1. copper indium diselenide (space group P3m1): DFT (PBEsol) arithmetic mean of the Voigt and Reuss shear moduli 18.54 GPa, modulus of elasticity (Hill average) 50.35 GPa, energy relative to the I-42d phase 60.26 meV/atom, Poisson's ratio (Voigt–Reuss–Hill average) 0.358, longitudinal sound speed in the polycrystalline material 3.804 km s⁻¹, transverse elastic wave velocity in the polycrystal 1.788 km s⁻¹; vs experiment: CuInSe2 (I-42d): shear modulus = 21.81 GPa (polycrystal, 295 K, from pulse-echo speeds of sound), Poisson's ratio = 0.35 (polycrystal, 295 K, from pulse-echo speeds of sound); CuInSe2 (chalcopyrite, I-42d): Young's modulus = 68.8 GPa (ultrasound); CuInSe2 (diamond-like, I-42d): longitudinal speed of sound = 3.77 km/s (literature experiment), transverse speed of sound = 2.1 km/s (literature experiment)
2. SrCaMgAs2 (space group Cmc21): HSE06 hybrid DFT electron effective mass m* 0.32 m_e
3. Hf4RhZn (space group P4/mmm): DFT (PBEsol) K0 137 GPa
4. PbZrO3 (space group P21/m), at 12 GPa: r2SCAN meta-GGA static dielectric constant κ 24.2; vs experiment: PbZrO3 (Pbam) at ambient pressure: static permittivity = 110 (antiferroelectric)